Experiment gives CuS (P63/mmc) a volume of 16.82 Å³/atom (55 K, diffraction). rVV10 gives hexagonal copper monosulfide a cell volume per atom of 18 A^3/atom.

When GdSi (Pnma) is measured, the volume is 22.12 Å³/atom (diffraction). optB86b-vdW gives gadolinium monosilicide (No. 62) a cell volume per atom of 22 A^3/atom.

Measurements on LaAg (Pm-3m) find a volume of 26.58 Å³/atom (diffraction). GGA-PBEsol predicts that CsCl-type LaAg (No. 221) has a cell volume per atom of 26 A^3/atom.

Experimentally, ZnAs2 (P21/c) has a volume of 23.29 Å³/atom (diffraction). vdW-DF2 gives ZnAs2 (P21/c) a cell volume per atom of 27 A^3/atom.

r2SCAN0 gives AgVO2(IO3)2 (No. 56) a cell volume per atom of 14 A^3/atom.

In experiments on SmFeO3 (Pnma), the volume is 11.63 Å³/atom (diffraction). revPBE+D3 predicts that orthorhombic perovskite samarium orthoferrite has a cell volume per atom of 12 A^3/atom.

RPBE predicts that zinc blende beryllium telluride has a cell volume per atom of 23 A^3/atom.

Experimentally, BaRuO3 (R-3m) has a volume of 13.78 Å³/atom (diffraction). MS2 gives 9R-barium ruthenate (No. 166) a cell volume per atom of 14 A^3/atom.

Measurements on RbY(TeO3)2 (Pnma) find a volume of 17.90 Å³/atom (298 K, diffraction). vdW-DF-cx predicts that RbY(TeO3)2 (No. 62) has a cell volume per atom of 17 A^3/atom.

In the lab, CeIn3 (Pm-3m) shows a volume of 25.80 Å³/atom (diffraction). r2SCAN+D3 predicts that CeIn3 (No. 221) has a cell volume per atom of 25 A^3/atom.

In experiments on OsSe2 (Pa-3), the volume is 17.52 Å³/atom (diffraction). MACE-MPA-0 (a learned potential that was trained on PBE), at its own relaxed structure and not DFT's predicts that pyrite-type osmium diselenide has a cell volume per atom of 18 A^3/atom.

In experiments on YbCl2 (Pbca), the volume is 25.61 Å³/atom (diffraction). GGA-PBE predicts that YbCl2 (Pbca) has a cell volume per atom of 26 A^3/atom.

Experimentally, Ni2VGa (Fm-3m) has a volume of 12.23 Å³/atom (diffraction). DFT-LDA gives L21 Ni2VGa a cell volume per atom of 11 A^3/atom.

In the lab, Nd2CuO4 (I4/mmm) shows a volume of 13.53 Å³/atom (diffraction). HSEsol predicts that T′-phase neodymium cuprate has a cell volume per atom of 13 A^3/atom.

Experiment gives K3B6O10Br (R3m) a volume of 13.12 Å³/atom (296 K, diffraction). PBE+D3 predicts that K3B6O10Br (R3m) has a cell volume per atom of 13 A^3/atom.

Experimentally, Sr2YbNbO6 (P21/c) has a volume of 13.83 Å³/atom (295 K, diffraction). PBE+D3 gives double perovskite Sr2YbNbO6 a cell volume per atom of 14 A^3/atom.

Measurements on Ca2N (R-3m) find a volume of 24.02 Å³/atom (298 K, diffraction). AM05 predicts that dicalcium nitride (No. 166) has a cell volume per atom of 23 A^3/atom.

Experimentally, K2Ca(CO3)2 (R-3m) has a volume of 13.80 Å³/atom (diffraction). optB88-vdW gives K2Ca(CO3)2 (R-3m) a cell volume per atom of 14 A^3/atom.

Experimentally, MgI2 (P-3m1) has a volume of 34.18 Å³/atom (150 K, diffraction). MS2 gives CdI2-type MgI2 (P-3m1) a cell volume per atom of 37 A^3/atom.

In experiments on AgI (P63mc), the volume is 34.03 Å³/atom (diffraction). B3LYP predicts that beta-silver(I) iodide has a cell volume per atom of 39 A^3/atom.

When CeCoIn5 (P4/mmm) is measured, the volume is 22.80 Å³/atom (diffraction). r2SCAN0 gives CeCoIn5 (No. 123) a cell volume per atom of 24 A^3/atom.

In the lab, Mg4Ta2O9 (P-3c1) shows a volume of 10.82 Å³/atom (diffraction). vdW-DF3-opt2 gives corundum-type Mg4Ta2O9 (No. 165) a cell volume per atom of 11 A^3/atom.

r2SCAN0 gives β-potassium hexafluoroaluminate (No. 87) a cell volume per atom of 15 A^3/atom.

In experiments on GdAg2 (I4/mmm), the volume is 21.84 Å³/atom (diffraction). AM05 gives GdAg2 (No. 139) a cell volume per atom of 21 A^3/atom.